Task: estimate the r2SCAN+rVV10 result for CdZn4S5 [I-4].
Answer: magnetic moment 0.00 Bohr magnetons per atom

Q: What does DFT (r2SCAN) give for LaAlBr6 [C2/c]?
A: The crystal density is 3.09 g/cc, the energy above the convex hull of competing phases is 54 meV/atom and the cohesive energy is 3.68 eV/atom.

Q: What does DFT (r2SCAN) give for tetragonal AgHg2Zr5 [P-4m2]?
A: The largest local moment is 0.70 μB, the magnetization is 0.20 T and the magnitude of the spin polarization at the Fermi level is 8 %.

Task: estimate the r2SCAN+rVV10 result for the (110) surface of PdIn2I8 [C2/m].
Answer: ionisation energy 6.43 eV

Task: estimate the hybrid DFT (HSE06) result for orthorhombic As3BiO6 [P2_12_12_1].
Answer: computed VBM–CBM gap 3.44 eV

Task: estimate the DFT (r2SCAN) result for A-type dysprosium oxide.
Answer: modulus of elasticity in shear 54 GPa and elastic modulus 146 GPa
Experimentally, Dy2O3 (Ia-3) has a Young's modulus of 169.1 GPa (polycrystal, sonic resonance). Experimentally, Dy2O3 (Mn2O3 type, Ia-3) has a shear modulus of 64.4 GPa (polycrystal, 298 K, resonance).

Task: estimate the DFT (r2SCAN) result for triclinic Cu7KS4 [P1].
Answer: formation energy -0.38 eV/atom

Task: estimate the DFT (r2SCAN) result for orthorhombic Ba12O17Ru3 [Immm].
Answer: cell volume per atom 18.1 Å³ per atom